MACE-MPA-0+D3(BJ) (machine-learned potential) run on C20Cl14N4 in P-1, #2, at p = 3 GPa (remark: doubtful: it relaxed to a cell whose proportions differ from the given one's by over 8%) finished: volume per atom = 14.9 Å3/atom
GGA-PBEsol run on MgSc2Ir in P4/mmm, #123 finished: volume per atom = 19.9 Å3/atom
MS1 run on Zn2AuAl in P4/mmm, #123 finished: volume per atom = 15.3 Å3/atom
DFT-LDA run on GaSe in P63/mmc finished: volume per atom = 23.7 Å3/atom; vs experiment: GaSe (P-6m2): volume 24.14 Å³/atom (diffraction)
SevenNet-l3i5 (machine-learned potential) run on Cd4Zn2S3Se3 in C2/m, #12 finished: volume per atom = 21.3 Å3/atom
GGA-PBEsol run on CoRu2Al2 in Imm2, #44 finished: volume per atom = 13.0 Å3/atom
HSE run on Y2AgZn4Ga3 in P-4m2, #115 finished: volume per atom = 18.7 Å3/atom
GGA-PBEsol run on Ta6GaAl in P-6m2, #187 finished: volume per atom = 17.1 Å3/atom
PET-OMat-S (machine-learned potential) run on Ir2RhCu21 in P2/m, #10 finished: volume per atom = 12.2 Å3/atom
PET-MAD-S 1.6 (machine-learned potential) run on ZnTiBr6 in R-3, #148 finished: volume per atom = 26.4 Å3/atom
r²SCAN run on VAu in P4/mmm, #123, uniaxial strain ε = +3% along [001] finished: volume per atom = 15.3 Å3/atom
GGA-PBEsol run on SrCuS2 in P4/mmm, #123 finished: volume per atom = 21.2 Å3/atom
WC run on LiRhSe2 in P-3m1, at 4 GPa finished: volume per atom = 16.6 Å3/atom
r²SCAN+D3(BJ) run on ramsdellite TiO2 in Pnma, -2.4% uniaxial strain along [001] finished: volume per atom = 11.0 Å3/atom; vs experiment: unstrained TiO2 (Pnma): volume 11.43 Å³/atom (diffraction)
r²SCAN run on Ba2MnZnO2SeS in P3m1 finished: volume per atom = 22.7 Å3/atom
vdW-DF-cx run on Cd2Zn3Se3Te2 in R3m, #160 finished: volume per atom = 28.1 Å3/atom
SevenNet-0 (machine-learned potential) run on CoGe2 in C2/m, +1% biaxial strain in the (001) plane finished: volume per atom = 14.8 Å3/atom
r²SCAN run on HfPdPtAl in F-43m, #216 finished: volume per atom = 16.4 Å3/atom
r²SCAN run on MgNiSn2O6 in R3, #146 finished: volume per atom = 11.2 Å3/atom
GGA-PBEsol run on CoPt3 in Pm-3m, #221, uniaxial strain ε = +0.75% along [110] finished: volume per atom = 14.1 Å3/atom; vs experiment: unstrained CoPt3 (Pm-3m): volume 14.06 Å³/atom (diffraction)
PET-OMat-S (machine-learned potential) run on Au2Ni3B2 in C2/m finished: volume per atom = 11.2 Å3/atom
LDA+SOC run on La6UO12 in R-3 finished: volume per atom = 15.8 Å3/atom; vs experiment: volume 16.62 Å³/atom (diffraction)
HSE run on Th2NAsO in P2/m finished: volume per atom = 19.7 Å3/atom
SevenNet-l3i5 (machine-learned potential) run on Rh3Ag2 in R-3m finished: volume per atom = 15.7 Å3/atom